LDA run on NiZnSn₂ (P3̄m1), (101̄0) facet, 14.4 Å thin film finished: calculated band-gap energy = 0.00 eV
PBE run on TaRuN (P4/nmm) finished: calculated band-gap energy = 0.00 eV
PBEsol run on Cu2ZnSnSe2S2 (P1) (remark: doubtful: the gap is so narrow that the bands may be crossed or inverted) finished: calculated band-gap energy = 0.05 eV
r2SCAN run on B1 RbH finished: calculated band-gap energy = 3.30 eV; vs lab value: optical gap = 4.91 eV (at an unstated temperature, by optical transmission)
PBEsol run on CdGeN₂ (P3m1) finished: calculated band-gap energy = 0.00 eV
HSE06+D3(BJ) run on In₅GaAs₂P₄ (P1) finished: calculated band-gap energy = 1.29 eV
r2SCAN run on Li3PSe4 (I-42m) finished: calculated band-gap energy = 2.33 eV
PBE run on ordered Zr₀.₅Ti₀.₅GeSi (C2), (100) facet, 4.4 Å thin film finished: calculated band-gap energy = 0.00 eV
LDA run on WAs (I4₁md) finished: calculated band-gap energy = 0.00 eV
HSEsol run on GeHfSiO6 (P2) finished: calculated band-gap energy = 6.18 eV
PBE0@PBE run on wurtzite BeO (P6₃mc), (101̄0) facet, 4.7 Å thin film finished: calculated band-gap energy = 7.77 eV; vs lab value: bulk BeO (P63mc): band gap = 10.6 eV
HSE06@PBE run on NaBiS₂ (R3̄m), (112̄0) facet, 4.0 Å thin film finished: calculated band-gap energy = 3.06 eV; vs lab value: NaBiS2 (alloy, Fm-3m): band gap = 1.4 eV (nanostructure, optical absorption)